{"formula": "YAB (YAl3B4O12)", "sg": "R32, rhombohedral", "case": "8 GPa", "xc": "HSE06 hybrid DFT", "CBM effective mass [m0]": 1.90}
{"formula": "C10H8N6", "sg": "P21/c, monoclinic", "case": "+3.38% shear, axes [100] and [010]", "xc": "HSE06+D3", "mean nearest-neighbour distance [angstrom]": 1.158, "minimum first-shell distance around C [angstrom]": 1.076, "longest C bond length in the first coordination shell [angstrom]": 1.445}
{"formula": "TiAgCuAl", "sg": "F-43m, cubic", "xc": "PET-OMat-S (machine-learned potential)", "K0 [GPa]": 122}
{"formula": "LaLi3Al2", "sg": "P6/mmm", "case": "+0.5% uniaxial strain along [11-20]", "xc": "MACE-MPA-0 (machine-learned potential)", "E_strain [meV per atom]": -0.027, "longitudinal stress in uniaxial tension (+) or compression (−) [GPa]": -0.078}
{"formula": "ordered InP0.5Sb0.5", "sg": "P-4m2, tetragonal", "case": "4.5 GPa", "xc": "HSE06 hybrid DFT", "calculated energy gap [eV]": 0.00}
{"formula": "cubic Laves phase HfFe2", "xc": "r²SCAN+rVV10", "total magnetic moment per atom [Bohr magnetons per atom]": 1.24, "observed": "saturation moment per atom 1.12 μB (4.2 K, saturation magnetization)"}
{"formula": "RhCo3Ni2", "sg": "Amm2", "xc": "DFT (PBEsol)", "cell length a [angstrom]": 4.037, "lattice parameter b [angstrom]": 7.546, "c-axis lattice parameter [angstrom]": 4.344, "density ρ [g/cm3]": 9.964, "mean nearest-neighbour distance [angstrom]": 2.474, "minimum first-shell distance around Ni [angstrom]": 2.467}
{"formula": "Mn5Rh", "sg": "P4/mmm, tetragonal", "xc": "optB86b-vdW", "total magnetic moment per atom [Bohr magnetons per atom]": 3.06}
{"formula": "Sn2Pt3S5Se5", "sg": "P3m1", "case": "on the lattice of Ti2Pt3S5Se5", "xc": "HSE06+D3(BJ)", "calculated minimum direct band gap [eV]": 1.259}
{"formula": "RhCo3Ni2Al6", "sg": "I4/mmm, tetragonal", "xc": "LDA (VWN)", "DOS near EF (about ±0.4 eV) [states/eV per atom]": 0.548, "maximum site-projected spin moment [μ_B]": 0.000}
{"formula": "VS2H", "sg": "R3m, rhombohedral", "case": "+3% uniaxial deformation along [1-100]", "xc": "r²SCAN+D3(BJ)", "volume per atom [Å3/atom]": 13.2}
{"formula": "ScSb", "sg": "P63/mmc, hexagonal", "xc": "PET-OMat-S (machine-learned potential)", "enthalpy of formation [eV atom⁻¹]": -0.92, "observed": "ScSb (Fm-3m): formation enthalpy -1.161 eV/atom (298 K, direct synthesis calorimetry)"}
{"formula": "layered LiCoO2", "sg": "R-3m, rhombohedral", "xc": "PBE0", "calculated minimum direct band gap [eV]": 5.074}
{"formula": "Mg2AuInS4", "sg": "I-42m", "case": "+3% biaxial strain in the (001) plane, other dimensions held", "xc": "HSE06 hybrid DFT", "calculated energy gap [eV]": 2.06}
{"formula": "BaCu3O4", "sg": "Pm-3n", "xc": "LDA (VWN)", "DOS near EF (about ±0.4 eV) [states/eV per atom]": 0.666}
{"formula": "KTmS2", "sg": "R-3m", "xc": "r2SCAN meta-GGA", "remark": "doubtful: so small a gap may close between the k-points", "calculated energy gap [eV]": 0.09}
{"formula": "LaIn3", "sg": "Pm-3m, cubic", "xc": "WC", "lowest ω_opt(Γ) (< 0 if imaginary) [cm-1]": 67.15}
{"formula": "LaMgBi2", "sg": "I4/mmm, tetragonal", "xc": "rev-vdW-DF2+U", "remark": "doubtful", "DOS near EF (about ±0.2 eV) [states/eV per atom]": 0.537}
{"formula": "NbW", "sg": "Amm2, orthorhombic", "case": "+0.8% uniaxial deformation along [001]", "xc": "optB88-vdW", "DOS near EF (about ±0.2 eV) [states/eV per atom]": 0.615}
{"formula": "Li3LaAg4", "sg": "R-3m, rhombohedral", "xc": "r2SCAN meta-GGA", "density ρ [g/cm3]": 6.275, "mean nearest-neighbour distance [angstrom]": 2.715, "cell length a [angstrom]": 4.540, "c-axis lattice parameter [angstrom]": 26.30, "average Li-site bond length (8 nearest neighbors) [angstrom]": 2.778}
{"formula": "Ga4AlBAs6", "sg": "P3m1", "case": "-1% biaxial strain in the (11-20) plane", "xc": "HSE06 hybrid DFT", "calculated minimum direct band gap [eV]": 0.681, "E_strain [meV per atom]": 2.493, "avg. in-plane stress (+ = tension) [GPa]": -1.847}
{"formula": "NbGeO4", "sg": "I-4, tetragonal", "xc": "PBEsol+DMFT", "largest long-lived d-shell local moment in the paramagnetic state [μ_B]": 0.555, "max. instantaneous d moment [μ_B]": 1.466}
{"formula": "SnPt3Te8", "sg": "C2/m, monoclinic", "xc": "r²SCAN+rVV10", "DOS near EF (about ±0.4 eV) [states/eV per atom]": 0.339}
{"formula": "Fe8Rh3Pt2Ni3", "sg": "Amm2, orthorhombic", "xc": "r2SCAN meta-GGA", "remark": "doubtful: it relaxed to a cell whose proportions differ from the given one's by over 8%", "DOS near EF (about ±0.4 eV) [states/eV per atom]": 0.684, "spin polarization near EF [%]": -60.50, "maximum site-projected spin moment [μ_B]": 3.300}